DFT results

With r²SCAN-L, we obtain for ZnCuNiSc [F-43m, cubic] a formation energy from the elements of -0.3 eV atom⁻¹.

Calculations on HfO2 [P4_2/nmc, tetragonal] (-2.4% biaxial strain in the (001) plane) with DFT (PBEsol) yield a V/N of 10 Å³ per atom. Experiment gives unstrained HfO2 (P21/c) a volume of 11.53 Å³/atom (diffraction).

Calculations on ordered Zr0.25Ti0.75C [I4/mmm, tetragonal] with PBEsol+DMFT yield a largest persistent d-electron local moment in the paramagnet of 0.039 μ_B, a largest instantaneous d-shell moment m_inst of 1.482 μ_B and a quasiparticle mass enhancement 1/Z of 1.033.

With DFT-LDA, we obtain for ScInAl2O6 [P-3m1] (at 8 GPa) a calculated direct band gap of 3.416 eV.

Calculations on Y2AgGe [Amm2] (on the lattice of Y2AgSi) with HSE03 yield a calculated bandgap energy of 0.0 eV.

With HSE06 hybrid DFT, we obtain for ZnLiZrSc [P4mm, tetragonal] a calculated bandgap energy of 0.0 eV.

With PET-MAD-S 1.6+D3(BJ) (machine-learned potential), we obtain for ScPO4 [P2_1/c, monoclinic] (remark: without LO-TO splitting) a highest Γ-point phonon frequency of 897 cm^-1.

Calculations on LiS8 [P-1] (at 6 GPa) with r²SCAN+D3(BJ) yield a DOS near EF (about ±0.2 eV) of 0.219 states/eV per atom.